Ni8Bi8SI (P4) was studied in r2SCAN+rVV10, where its magnetization M equals 0.0 μB/atom.
Within r2SCAN+rVV10, PbS (Cmcm) is found to have a V/N of 26 Å³/atom. As measured, PbS (Fm-3m) has a volume of 25.91 Å³/atom (150 K, diffraction).